Calculated properties

We ran PBEsol on SiO2 [Ama2, No. 40] (at 16 GPa) and found that its mean atomic volume is 11.0 Å^3/atom. Experiment gives SiO2 (P3221) at ambient pressure a volume of 12.56 Å³/atom (diffraction).
When TiTa2O6 [C2/m, No. 12] (C2/m order with 33% unlike pairs) is calculated with r2SCAN, the mean atomic volume is 11.4 Å^3/atom.
When CoRu3Sc2 [R-3m, No. 166] (+1% uniaxial strain along [0001]) is calculated with LDA, the mean atomic volume is 14.8 Å^3/atom.
When GaZn3Au4Ba2 [P-4m2, No. 115] (+3% biaxial strain in the (001) plane) is calculated with r2SCAN (remark: doubtful), the strain energy is 7.539 meV atom⁻¹.
We ran PBEsol on V2Ti3C3N2 [I4/mmm, No. 139] and found that its D(E) averaged from about 0.2 eV below to about 0.2 eV above EF is 0.429 states/eV per atom, its Voigt–Reuss–Hill shear modulus is 217.0 GPa, its Hill-averaged Young's modulus is 524.9 GPa, its elastic stiffness constant C11 is 592.2 GPa, its elastic stiffness constant C12 is 196.8 GPa and its elastic stiffness constant C13 is 128.6 GPa.
We ran mBEEF on Al4Cu2Ag [R-3m, No. 166] and found that its D(E) averaged from about 0.2 eV below to about 0.2 eV above EF is 0.335 states/eV per atom.
We ran HSE06 on MoV2N [P4/nmm] (remark: without LO-TO splitting) and found that its highest Γ-point phonon frequency is 582 cm-1.
When GaTa2C [R-3m, No. 166] is calculated with MS2 (remark: doubtful: it includes the strain energy of another functional's geometry), the formation energy from the elements is -0.43 eV/atom.
When C9H5N [P-1, No. 2] (-0.75% biaxial strain in the (001) plane) is calculated with HSE06+D3(BJ), the computed minimum vertical band gap is 3.929 eV.
We ran rev-vdW-DF2 on TiHf2Se3Te3 [Cm, No. 8] and found that its D(E) averaged from about 0.2 eV below to about 0.2 eV above EF is 0.266 states/eV per atom.
When MnCaBaO4 [I4mm, No. 107] (+1.5% uniaxial strain along [001]) is calculated with r2SCAN+rVV10, the maximum local spin moment is 2.545 μ_B.
We ran PBEsol on Zn2Pb2S3Te [Amm2, No. 38] (at 1 GPa) (remark: doubtful: the gap is so narrow that the bands may be crossed or inverted) and found that its computed minimum vertical band gap is 0.888 eV.
We ran r2SCAN+rVV10 on V7Ru [I4/mmm] and found that its computed electronic band gap is 0.00 eV.
When HgI [F-43m] (at 0.5 GPa) is calculated with MACE-MPA-0 (machine-learned potential) (remark: doubtful: it includes the strain energy of another functional's geometry), the H − H(I4/mmm) is 251.6 meV atom⁻¹.
We ran r2SCAN+D3(BJ) on AlLuCl6 [C2, No. 5] (remark: doubtful) and found that its orientationally averaged effective hole mass (harmonic average) is 1.768 mₑ.
When In5N3As2 [I4/mmm, No. 139] is calculated with PET-OMAD-S (machine-learned potential) (remark: without LO-TO splitting), the highest Γ-point phonon frequency is 491 cm-1.